Computed values

Ti₂Ba₃O₇ (space group Imm2), -3% biaxial strain in the (010) plane by rigid-ion Morse (force field) → mean atomic volume 13.8 Å³ per atom
BiGaTe (space group Pnma) by GGA-PBEsol → E_f -0.18 eV atom⁻¹
Ag₃RhLi₄ (space group R3̄m) by mBEEF → average DOS within approximately ±0.2 eV of the Fermi level 0.254 states/eV per atom
NaBaZnSb (space group F-43m) by mBJ (remark: doubtful) → hole eff. mass (directional harmonic avg.) 0.531 m_e
Cd₂Pb₃Se₅ (space group R3̄m), on the lattice of Pb3Cd2S5 by HSE → mean nearest-neighbour (NN) spacing 2.845 Å, average Se-site bond length (6 nearest neighbors) 2.882 Å
Cu₂MoTi₅ (space group I4/mmm) by OFR2 (remark: doubtful: it includes the strain energy of another functional's geometry) → E_f -0.05 eV atom⁻¹
Ru2CuAl4 (space group R-3m) by SevenNet-0 (machine-learned potential) → elastic tensor component C44 35.95 GPa, VRH Poisson's ratio 0.375, polycrystalline P-wave velocity 5.717 km/s, aggregate shear-wave velocity V_S 2.556 km/s, Debye temperature from elastic constants 356.1 K
PdNi3GeSi3 (space group R3) by HSE → computed bandgap 0.00 eV
Pb3CdSe4 (space group Amm2), at 1 GPa by LDA (VWN) → computed bandgap 0.26 eV
ZrCuLa₃S₇ (space group P6₃), +2.4% biaxial strain in the (10-10) plane by r²SCAN → conduction-band effective mass 1.01 m_e
Hf4AuC2As (space group P-6m2) by vdW-DF2 → average DOS within approximately ±0.2 eV of the Fermi level 0.443 states/eV per atom
Pb₂Zn₂AsP₂Sb (space group P1) by PET-MAD-S 1.6 (machine-learned potential) (remark: without LO-TO splitting) → top zone-centre optical mode 326 cm-1
anhydrous phase B (Mg₁₄Si₅O₂₄) by HSE → mean atomic volume 9.7 Å³ per atom [expt.: volume = 9.72 Å³/atom (diffraction)]
Co₈Fe₂Nb (space group C2/m) by PBEsol+DMFT → largest long-lived d-shell local moment in the paramagnetic state 1.612 Bohr magnetons, largest instantaneous d-shell moment m_inst 2.290 Bohr magnetons, quasiparticle mass enhancement factor m*/m_b 2.310
Ni₄TiHfSi₄ (space group Cmmm) by MACE-MPA-0 (machine-learned potential) (remark: without LO-TO splitting) → top zone-centre optical mode 482 cm-1
AgAuCl4 (space group C2/m), +4.5% uniaxial strain along [001] by HSE06+D3 → mean atomic volume 28.4 Å³ per atom [expt.: unstrained AgAuCl4 (C2/c): volume = 24.88 Å³/atom (diffraction)]
C14H12N2O4 (space group P-1), +1.6% biaxial strain in the (001) plane by r2SCAN+rVV10 → mean atomic volume 9.1 Å³ per atom [expt.: unstrained C14H12N2O4 (P-1): volume = 9.58 Å³/atom (150 K, diffraction)]
InNiPdSb (space group P4mm) by r²SCAN → E_f -0.16 eV atom⁻¹
AlPd (space group Cmcm) by SG4 → average DOS within approximately ±0.2 eV of the Fermi level 0.374 states/eV per atom, avg. Fermi velocity v_F 7.828 10⁵ m/s
C₂N₂ (space group Pbca) by HSE06+D3 → length of lattice vector a 6.135 Å, unit-cell edge length b 7.167 Å, lattice constant c 6.337 Å, theoretical density 1.240 g/cm3, mean nearest-neighbour (NN) spacing 1.153 Å, minimum distance from N to its nearest neighbors 1.153 Å
TaPb₂ScO₆ (space group P2₁/c) by MACE-MPA-0+D3(BJ) (machine-learned potential) → E_f -2.58 eV atom⁻¹
PdPt₂Ca₃Sr (space group R3m), R3m order with 50% unlike pairs by HSE → computed bandgap 0.00 eV
ZnFe₃ (space group Immm) by RPA@PBEsol (remark: doubtful: it includes the strain energy of another functional's geometry) → E_f 0.03 eV atom⁻¹
LaPd5 (space group F-43m) by HSE → average DOS within approximately ±0.2 eV of the Fermi level 0.536 states/eV per atom, G_H 31.67 GPa, aggregate Young's modulus Y (VRH) 87.65 GPa, elastic tensor component C11 160.9 GPa, elastic tensor component C12 108.2 GPa, elastic tensor component C44 35.77 GPa